Calculated properties

SevenNet-l3i5 (machine-learned potential) predicts that Zr₂Ni₈AgGa (No. 160) has a formation energy of -0.4 eV per atom.

MS2 predicts that CuSb₂Au (No. 65) (remark: doubtful) has a mean Fermi velocity of 12.00 10⁵ m/s.

PBEsol predicts that Fe₃C₄ (No. 227) has a formation energy of 1.1 eV per atom.

r2SCAN+rVV10 gives h-BN (No. 194) (-1.5% axial strain in the [1-100] direction) a volume of 9 Å³ per atom. In the lab, unstrained BN (P63/mmc) shows a volume of 9.04 Å³/atom (diffraction).

r2SCAN gives B2 PdAl (No. 221) (P = 20 GPa) a calculated band gap of 0.0 eV.

PBE predicts that a 2D form of GaS has a mean in-plane Young's modulus of the sheet of 76.52 N/m.

PBEsol predicts that Au2BiScO4 (P-3m1) (-1.5% biaxial strain in the (0001) plane) has a volume of 15 Å³ per atom.

PBE gives Nb₅N₆ (No. 193) ((10-10) in-plane biaxial strain of -1%) a lattice constant c of 10.30 Å, a density of 7.506 g/cm³, a mean distance to the nearest neighbour of 2.140 Å, a shortest distance from N to its first shell of neighbours of 2.126 Å, a longest distance from N to its first shell of neighbours of 2.199 Å and a strain normal to the (10-10) plane of 0.694 %. Experimentally, unstrained Nb5N6 (P63/mcm) has a = 5.193, c = 10.38 Å (diffraction).

r2SCAN+rVV10 predicts that TiTaRuCo₅ (No. 25) (remark: doubtful: it includes the strain energy of another functional's geometry) has a formation energy of -0.1 eV per atom.

PBE predicts that NiNbS₄ (No. 187) ((0001) in-plane biaxial strain of -1.2%) has a density of states within about 0.2 eV of the Fermi level of 0.561 states/eV per atom.

MACE-MPA-0 (machine-learned potential) predicts that Ag2MnSnS4 (I-42m) has a bulk modulus of 52 GPa.

PBE gives Sn₃Ge₂Pb (No. 156) a density of 5.852 g/cm³, a mean distance to the nearest neighbour of 2.760 Å, a lattice constant a of 4.538 Å, a lattice constant c of 11.28 Å and a mean distance from the Pb site to its 4 nearest neighbours of 2.868 Å.

PBE gives Gd₂ScAlO₆ (No. 123) (remark: doubtful) a hole mass (harmonic mean over directions) of 0.829 m_e.

PET-OMat-S (machine-learned potential) gives Hg₄Zn₄S₇Se (No. 156) (remark: without LO-TO splitting) a highest zone-center phonon of 314 cm⁻¹.

LDA predicts that Ca4P2O (I4/mmm) (on the lattice of Ca4As2O) has a shear modulus (Hill average) of 45.24 GPa, a Young's modulus (Hill average) of 108.1 GPa, an elastic constant C11 of 139.6 GPa, an elastic constant C12 of 17.52 GPa and an elastic constant C13 of 26.49 GPa.

PBEsol gives MnAs (No. 62) a volume of 14 Å³ per atom.

MACE-MPA-0 (machine-learned potential) gives LuTlSSe (R3m) a bulk modulus of 40 GPa.

PBEsol predicts that Mg₂Cd₃S₄Te (No. 119) has a bulk modulus of 55 GPa.

r2SCAN gives TiNi₂Zn (No. 225) a density of 7.786 g/cm³, a mean distance to the nearest neighbour of 2.518 Å, a lattice constant a of 5.816 Å and a mean distance from the Zn site to its 8 nearest neighbours of 2.518 Å.

PBE predicts that FeSi-type RuSi (P213) (at 4.5 GPa) has a calculated smallest direct gap of 0.335 eV. In the lab, RuSi (P213) at ambient pressure shows a band gap of 0.31 eV (activated resistivity).

PBEsol gives KLaHf₂O₆ (No. 123) (remark: without LO-TO splitting) a highest zone-center phonon of 785 cm⁻¹.

LDA predicts that Hf₄ZrC₂N₃ (No. 44) has a density of states within about 0.2 eV of the Fermi level of 0.246 states/eV per atom.

PBE predicts that Ta₂Nb₂CN₃ (No. 123) (P = 8 GPa) has a volume of 11 Å³ per atom.

r2SCAN predicts that CO₂ (No. 180) (P = 3 GPa) has a lattice constant a of 4.228 Å, a lattice constant c of 4.613 Å, a density of 3.071 g/cm³, a mean distance to the nearest neighbour of 1.380 Å, a shortest distance from C to its first shell of neighbours of 1.380 Å and a longest distance from C to its first shell of neighbours of 1.380 Å. When CO2 (solid, Pa-3) at ambient pressure is measured, the density is 1.56 g/cm³ (solid).